Simulation summary

Within DFT (PBEsol), the (100) surface of NaCuSe (P4/nmm) (6.0 Å film) is found to have an electron affinity (EA) of 3.16 eV.

Within DFT (PBEsol), ordered Mg$_{0.5}$Zn$_{0.5}$O(100) surface (Pmn2$_{1}$, No. 31) (8.2 Å film) is found to have an average nearest-neighbor distance of 1.923 Å, a slab thickness d between the centres of the outermost atoms of 6.554 Å and a smallest interatomic separation of 1.868 Å.

Within DFT (r2SCAN), Mo$_{2}$As$_{2}$O(0001) surface (R$\bar{3}$m, No. 166) (6.3 Å film) is found to have a DOS near E$_{F}$ (about ±0.2 eV) of 0.962 states/eV per atom.

The (110) surface of WP (I41md) (4.5 Å film) was studied in WC, where its DOS near E$_{F}$ (about ±0.2 eV) equals 0.621 states/eV per atom.

rutile (TiO$_{2}$) was studied in PET-OMat-S (machine-learned potential), where its atomic volume equals 10.7 Å3/atom. When it is measured, the volume is 10.39 Å³/atom (diffraction).

ordered Mg$_{0.6}$Cd$_{0.4}$O (R$\bar{3}$m, No. 166) was studied in SevenNet-0 (machine-learned potential), where its atomic volume equals 11.3 Å3/atom.

Within DFT (PBE), Ca$_{4}$SrBaF$_{12}$ (C2/m, No. 12) is found to have a ΔH$_{f}$ of -3.87 eV atom⁻¹.

A neutral O interstitial in anatase HfO2 (I41/amd) (30-atom cell) was studied in DFT (PBEsol), where its calculated widest DOS gap near the Fermi level E$_{F}$ equals 4.227 eV and its calculated energy gap between occupied and unoccupied states equals 4.227 eV. Measurements on undoped HfO2 (phase not stated) find a band gap of 5.8 eV (approximate value).

An ultrathin sheet of ordered GeS$_{0.5}$Se$_{0.5}$ (P2$_{1}$/m, No. 11) (3 layers) was studied in SCAN, where its ionization potential equals 4.88 eV. As measured, GeS0.5Se0.5 (alloy, Pnma) has an ionisation energy of 5.6 eV (XPS).

Within DFT (PBEsol), AuCoMg$_{4}$Li$_{2}$(11$\bar{2}$0) surface (R$\bar{3}$m, No. 166) (9.0 Å film) is found to have a DOS near E$_{F}$ (about ±0.2 eV) of 0.572 states/eV per atom.

Within DFT (PBE), a (110)-oriented surface of lithium cobaltate (LiCoO2) (P4/mmm, no. 123) (6.3 Å slab) is found to have a vacuum work function of 4.72 eV. In experiments on LiCoO2 (R-3m), the work function is 4.36 eV (p-type).

Within DFT (PBE), AlZr$_{2}$(101) surface (I4/mcm, No. 140) (8.5 Å film) is found to have an average nearest-neighbor distance of 2.816 Å, a slab thickness d between the centres of the outermost atoms of 6.781 Å and a smallest interatomic separation of 2.692 Å.

Within r²SCAN+D4, Ag$_{3}$CuBr$_{4}$ (P$\bar{4}$3m, No. 215) is found to have a bulk modulus K of 38 GPa.

GaAlPAs(010) surface (Pmc2$_{1}$, No. 26) (13.6 Å film) was studied in HSE06@PBE, where its calculated E$_{g}$ equals 1.70 eV.

Within PBE+D3, an ultrathin sheet of GaAlSeS (remark: doubtful) is found to have an electron affinity (EA) of 3.58 eV.

The (0001) surface of trigonal Te (P3121) (15.9 Å film) was studied in PET-OMat-S (machine-learned potential), where its specific surface energy equals 0.37 J m-2.

Within DFT (PBE), ordered Hf$_{0.5}$Ti$_{0.5}$C (Pmmn, No. 59) is found to have an a-axis length of 3.182 Å, a cell parameter along the b axis of 4.520 Å and a unit cell dimension c of 6.353 Å.

Within DFT (PBE), AgCo (P4/mmm, No. 123) (remark: doubtful: the cell and its end members may not have kept one structure) is found to have an enthalpy of mixing ΔH$_{mix}$ with respect to pure Fm$\bar{3}$m silver and Fm$\bar{3}$m cobalt of 454.4 meV/atom.

Within DFT (PBE), the Si$_{\mathrm{Ga}}$ defect in GaAl$_{3}$Sb$_{2}$As$_{2}$ (Fmm2, No. 42) (1 in 4) is found to have an a-axis length of 8.425 Å, a cell parameter along the b axis of 8.552 Å, a unit cell dimension c of 11.90 Å, a ⟨d$_{NN}$⟩ (dopant site, 4-fold coordination) of 2.555 Å and a relative change in volume per atom of -0.012 %.

Within DFT (PBE), zinc blende Sn$_{0.5}$Ge$_{0.5}$ is found to have an a-axis length of 6.206 Å, a mass density of 5.318 g/cm^3, an average nearest-neighbor distance of 2.687 Å and a minimum pair distance r$_{min}$ (H atoms omitted) of 2.687 Å.

Within r²SCAN+D3(BJ), an ultrathin sheet of Sn$_{2}$MgO$_{3}$ (Cmme, No. 67) (1 layer) is found to have an ionization potential of 5.08 eV.

Within PBE+D3(BJ), an ultrathin sheet of ordered GaSe$_{0.5}$S$_{0.5}$ (P6$_{3}$mc, No. 186) (3 layers) (remark: doubtful) is found to have an ionization potential of 5.18 eV.

Within PBE0@PBE, the (110) surface of HfZrO4 (I41/a) (7.1 Å film) is found to have an ionization potential of 7.39 eV.

Within DFT (PBEsol), the (110) surface of zinc-blende InP (F-43m) (10.5 Å film) is found to have an ionization potential of 5.32 eV. When it is measured, the ionisation energy is 5.69 eV ((110) face, photoelectric threshold).

Within MACE-MPA-0 (machine-learned potential), the Cu$_{\mathrm{i}}^{0}$ defect in β-Sn$_{3}$N$_{4}$ (P6$_{3}$/m, No. 176) (28-atom cell, N-rich) is found to have a ΔE$_{f}$ of 1.20 eV.

Within PET-OMat-S (machine-learned potential), Al$_{18}$Ta$_{4}$WTi (Cmmm, No. 65) is found to have a ΔH$_{f}$ of -0.30 eV atom⁻¹.

Within DFT (PBE), Re$_{2}$YSiC (Cmcm, No. 63) is found to have a ΔH$_{f}$ of -0.48 eV atom⁻¹.

α-NaAlO2 (R-3m) was studied in r²SCAN+D4, where its atomic volume equals 9.3 Å3/atom.

Within PET-OMAD-S (machine-learned potential), the (100) surface of TiSi (Cmmm) (9.0 Å film) is found to have a specific surface energy of 1.67 J m-2.

Within SevenNet-l3i5 (machine-learned potential), a (110)-oriented surface of galena (PbS) (6.3 Å film) is found to have a specific surface energy of 0.53 J m-2.

NbHfN$_{2}$ (P$\bar{6}$m2, No. 187) was studied in DFT (PBE), where its DOS near E$_{F}$ (about ±0.4 eV) equals 0.358 states/eV per atom.

Within DFT (LDA), the (11-20) surface of TiMoC (P3m1) (7.5 Å film) (remark: doubtful: it includes the strain energy of another functional's geometry) is found to have a specific surface energy of 3.40 J m-2.